[r²SCAN] Co3NiCu2 (Pm, No. 6): a-axis length = 3.504 Å, lattice parameter b = 3.554 Å, unit cell dimension c = 5.593 Å, volumetric mass density = 9.100 g/cm3, average nearest-neighbor distance ⟨dNN⟩ = 2.457 Å, mean interatomic distance between nickel and its 12 nearest neighbouring atoms = 2.506 Å
[SevenNet-l3i5 (machine-learned potential)] BeCd4Te5 (Imm2, No. 44), (100)-oriented surface, 8.9 Å thick: E_surf = 0.2 J/m^2
[optPBE-vdW] La2Cu3AuAs4 (C222, No. 21), Sb_As defect (site 3 of 3), 1/12 substitution: near-Fermi-level density of states (DOS, window half-width ≈ 0.4 eV) = 0.237 states/eV per atom
[HSE06] HfTaFe4 (F-43m): ΔHf = -0.1 eV atom⁻¹
[r²SCAN] HfZrMoRh (P4mm, No. 99): a-axis length = 3.290 Å, unit cell dimension c = 6.592 Å
[r²SCAN] LiBaNb2O6 (P4/mmm, No. 123): V/N = 13 Å^3/atom
[HSE12] ordered GaTe0.5Se0.5 (C2/m, No. 12), nanosheet, 2-layer stack: computed band gap Eg = 2.1 eV [expt.: GaTe0.5Se0.5 (alloy, monoclinic, C2/m): band gap = 1.8 eV (nanostructure, photoluminescence)]
[r²SCAN+D3(BJ)-ATM+SOC] Hf2NbCN2 (I4mm, No. 107), (110)-oriented surface, 6.7 Å thick (remark: doubtful: it includes the strain energy of another functional's geometry): E_surf = 1.9 J/m^2